Crystal & Space group & System & expt. & Theory & Remark & Result \\
\hline
3R-MoS2 & R3m & sheet, 3 layers & - & hybrid DFT (HSE06) & - & computed smallest direct gap 2.240 eV \\
CdSe & - & film, in (10$\bar{1}$0) orientation,, thickness of about 11 Å, with substitution of the outermost Se by Te & - & DFT (PBEsol) & - & ionization potential 5.01 eV \\
Hf2P2S & P-3m1 & (10-11) surface, 9.3 Å film & - & WC & - & computed band gap 0.00 eV \\
Ru3Ni & Pmmm & (110) surface, 6.5 Å film & - & PET-OMat-S (machine-learned potential) & - & surface energy 2.27 J/m² \\
CrAs & - & (010) film, about 7 Å thick, with P for the outermost As & - & DFT-LDA & - & work function 4.83 eV \\
galena (PbS) & - & (0 0 1)-oriented surface, slab thickness = 8.8 Å & bulk PbS (rocksalt, Fm-3m): smallest direct gap 0.41 eV (300 K) & DFT (PBEsol) & - & computed smallest direct gap 0.858 eV \\
ordered Hf$_{0.5}$Ti$_{0.5}$O$_{2}$ & No. 26 & - & - & DFT (PBEsol) & - & shear modulus (Hill average) 24.14 GPa; Young's modulus (Hill average) 61.74 GPa \\
beta-Si$_{3}$N$_{4}$ & No. 176 & - & formation enthalpy -828 kJ/mol (powder, 298.15 K, fluorine combustion calorimetry) & DFT (PBEsol) & doubtful: it includes the strain energy of another functional's geometry & energy of formation -1.17 eV per atom \\
(1 1 0)-oriented fluorite-type CoSi$_{2}$ surface & - & slab thickness = 7.6 Å & - & DFT (PBE) & - & density of states within about 0.2 eV of the Fermi level 0.696 states/eV per atom \\
ordered Sn$_{0.25}$Ge$_{0.75}$ & No. 160 & neutral germanium vacancy defect (VGe) (next to 3 Ge and 1 Sn), tin-rich, 28 atoms/cell & - & PET-OMat-S (machine-learned potential) & - & defect formation energy 1.64 eV \\
Na$_{4}$ZrSnSe$_{6}$ & No. 1 & - & - & DFT (PBEsol) & - & energy of formation -0.98 eV per atom \\
(0 0 1)-oriented FeB-type HfSi surface & - & slab thickness = 7.9 Å & - & DFT (PBE) & - & work function 4.03 eV \\
(0 1 0)-oriented In$_{3}$PAsSb surface & No. 8 & slab thickness = 4.4 Å & - & PW91 & - & computed smallest direct gap 1.624 eV \\
zinc-blende GaP & F-43m & (110) surface, 3.8 Å film & bulk GaP (zinc blende, F-43m): band gap 2.26 eV (indirect) & HSE06@PBE & - & computed band gap 2.56 eV \\
CoNi$_{3}$Si$_{8}$ & No. 221 & tin dopant on a silicon site (SnSi), sublattice concentration 1/16 & - & DFT (PBE) & - & lattice constant a 5.472 Å; mean distance from the doped site to its 4 nearest neighbours 2.468 Å; change in volume per atom 3.754 % \\
TiTaGe2Si2 & F222 & (110) surface, 8.4 Å film & - & DFT (PBE) & - & computed band gap 0.00 eV \\